Calculated properties

hexagonal PbZrCl$_{2}$ (P$\bar{6}$m2, #187) by r2SCAN+rVV10 → E$_{form}$ -1.38 eV per atom
orthorhombic SbSBr (Pnma, #62) by r²SCAN → highest hole effective mass in any crystal direction 1.57 m_0, hole density-of-states effective mass 1.50 m_0, splitting between the top two valence bands at the VBM 0.34 eV, minimum splitting between the top two valence bands near the VBM 0.20 eV
BeNH (P4/nmm) by r²SCAN → mean atomic volume 7.3 Å^3/atom
orthorhombic K$_{2}$TeSe$_{2}$ (Imm2, #44) by r²SCAN → mass density 3.80 g/cm³, formation energy ΔE$_{cp}$ relative to the most competing phases -16 meV/atom, cohesive energy per atom 2.76 eV per atom
rhombohedral Na$_{3}$HO (R3c, #161) by r²SCAN → mean atomic volume 15.7 Å^3/atom
rhombohedral C$_{2}$Cl$_{6}$ (R$\bar{3}$, #148) by optB86b-vdW → mean atomic volume 21.9 Å^3/atom; vs measured: C2Cl6 (Pnma): volume = 22.53 Å³/atom (150 K, diffraction)
L12 Ag$_{3}$In by r²SCAN → mass density 9.92 g/cm³, formation energy ΔE$_{cp}$ relative to the most competing phases 13 meV/atom, cohesive energy per atom 2.79 eV per atom, DOS at E$_{F}$ 0.29 per eV per atom
trigonal Li$_{2}$HfN$_{2}$ (P$\bar{3}$m1, #164) by HSE06 → mean atomic volume 9.9 Å^3/atom
Aurivillius-phase SrBi$_{2}$Ta$_{2}$O$_{9}$ (Cmc2$_{1}$, #36) by r²SCAN → mass density 8.66 g/cm³, formation energy ΔE$_{cp}$ relative to the most competing phases -19 meV/atom, cohesive energy per atom 5.99 eV per atom; vs measured: density = 8.801 g/cm³ (from XRD lattice parameters)
tetragonal Ag$_{2}$VO$_{4}$ (I$\bar{4}$2m, #121) by r2SCAN+rVV10, for the best-conducting or the mean polarisation → lowest plasmon energy (best-conducting or mean polarization) 1.10 eV
trigonal PdPtHfS$_{6}$ (P312, #149) by optB86b-vdW → theoretical smallest direct gap 0.81 eV
trigonal Li$_{2}$SiF$_{6}$ (P$\bar{3}$m1, #164) by HSE06 → theoretical smallest direct gap 9.12 eV
ZrCuSiAs-type LaZnAsO (P4/nmm), temperature: 300, grain: 20 by Boltzmann equation in r2SCAN → lattice thermal conductivity (κ$_{xx}$ + κ$_{yy}$ + κ$_{zz}$)/3 at 300 K (r2SCAN, BTE) 6.14 W/(m·K), r2SCAN BTE phonon thermal conductivity κ$_{ph}$ in the direction of poorest heat conduction at 300 K 3.16 W/(m·K), max-to-min anisotropy ratio of the phonon thermal conductivity at 300 K from r²SCAN BTE calculations 2.41, mean relative phonon linewidth at 300 K (BTE, r2SCAN) 2.0 %, coherence fraction κ$_{C}$/(κ$_{P}$ + κ$_{C}$) at 300 K from r2SCAN BTE calculations 2 %, phonon thermal conductivity for 20 nm grains at 300 K calculated with r2SCAN 2.9 W/(m·K)
tetragonal CuAlI$_{4}$ (I$\bar{4}$, #82), temperature: 300, bands: hse06, carriers: holes, doping: 19 by r2SCAN's bands fitted to HSE06's (with spin-orbit coupling) → HSE06+SOC band gap of the bands used 3.57 eV
ZrTi3H4 (Pmmm) by r²SCAN → net magnetic moment μ 0.00 μB per atom
Na21Ba5B24 (P4/mmm) by r²SCAN → E$_{form}$ -0.26 eV per atom